Simulation summary

## tetragonal calcium indium telluride (CaIn$_{2}$Te$_{4}$) [I422]
r2SCAN+rVV10 results
formation energy: -0.79 eV per atom

## rhombohedral strontium indium tantalum oxide (Sr$_{2}$InTaO$_{6}$) [R$\bar{3}$]
r2SCANh results
volume: 13.4 Å³ per atom
lab value: Sr2InTaO6 (C2/m): volume = 13.61 Å³/atom (diffraction)

## trigonal potassium silver sulfide (KAg$_{3}$S$_{2}$) [P$\bar{3}$m1]
HSE06 results
net magnetic moment: 0.00 μB per atom

## monoclinic SeS [C2]
r2SCAN+rVV10 results
formation energy: 0.03 eV per atom

## rhombohedral potassium titanium sulfide (KTiS$_{2}$) [R$\bar{3}$m]
r2SCAN+rVV10 results
remark: the magnetic order is undecided
largest atomic moment: 0.77 μB
magnetisation: 0.00 T
size of the spin polarisation at Fermi level: 0.0 %
lead of parallel spins over the best other order: -1 meV per magnetic atom

## EuTaO₂N [No. 123]
r²SCAN results
largest atomic moment: 6.73 μB
magnetisation: 0.00 T
size of the spin polarisation at Fermi level: 0.0 %
lead of parallel spins over the best other order: -7 meV per magnetic atom

## hexagonal chromium manganese gallium carbide (CrMnGaC) [P6$_{3}$mc]
PBE results
volume: 11.2 Å³ per atom

## Li2MoFeAs2 [P-4m2]
r²SCAN results
density: 5.50 g/cm³
energy above competing phases: 30 meV/atom
cohesive energy: 3.68 eV/atom
states at Fermi level: 0.18 per eV per atom

## hexagonal intermetallic Hf$_{2}$Nb$_{3}$Ir$_{3}$ [P6$_{3}$/mcm]
r²SCAN results
net magnetic moment: 0.00 μB per atom

## orthorhombic barium iron niobium oxide (Ba$_{2}$FeNbO$_{6}$) [Cmmm]
r2SCAN+U results
formation energy: -2.92 eV per atom

## monoclinic iron oxide (Fe$_{2}$O$_{3}$) [C2/m]
r2SCAN+U results
energy above competing phases: 45 meV/atom

## hexagonal lanthanum nickel iodide (La$_{8}$Ni$_{8}$I$_{3}$) [P$\bar{6}$m2]
r²SCAN results
volume: 27.2 Å³ per atom

## rhombohedral Ag$_{3}$SCl [R3]
r²SCAN results
volume: 21.6 Å³ per atom

## rhombohedral Ba$_{2}$Mg(BO$_{3}$)$_{2}$ [R$\bar{3}$m]
DD-r2SCANH with spin-orbit coupling results
theoretical band gap: 8.38 eV

## tetragonal intermetallic ErPt$_{2}$Au [P4/mmm]
r²SCAN results
remark: 4f levels left out
theoretical band gap: 0.00 eV

## tetragonal intermetallic Hf$_{2}$RhAuSn$_{2}$ [P$\bar{4}$m2]
r²SCAN results
density: 11.54 g/cm³
cohesive energy: 5.42 eV/atom

## α-LiAlO$_{2}$
derived from r2SCAN and from AFQMC on cohesion (with the RPA's size correction) results
cohesive energy by AFQMC per volume: 0.713 eV/Å³

## layered LiCrO$_{2}$
PBE results
shear modulus: 72 GPa
Young's modulus: 180 GPa

## orthorhombic intermetallic Cs$_{2}$HgPb [Cmcm]
Slack's formula on r2SCAN+rVV10's elastic constants results
lattice thermal conductivity at 300 K by Slack's formula: 0.1 W/(m K)

## monoclinic barium lanthanum uranium oxide (Ba$_{2}$LaUO$_{6}$) [P2$_{1}$/c]
r²SCAN results
formation energy: -3.50 eV per atom

## ThSi2 [I41/amd]
r²SCAN results
formation energy: -0.61 eV per atom
lab value: formation enthalpy = -42 kcal/mol, or -0.607 eV/atom (Cc (tetragonal, α), 298 K)

## tetragonal magnesium titanium platinum arsenide (MgTiPt$_{2}$As$_{2}$) [I$\bar{4}$2d]
r²SCAN results
density: 9.36 g/cm³
cohesive energy: 4.78 eV/atom
states at Fermi level: 0.02 per eV per atom

## trigonal MgB$_{2}$C$_{2}$ [P$\bar{3}$m1]
r2SCANh results
theoretical least direct gap: 2.75 eV
density: 2.57 g/cm³

## FeIBrF [P-4m2]
r²SCAN results
magnetisation μ0M in r2SCAN: 0.00 T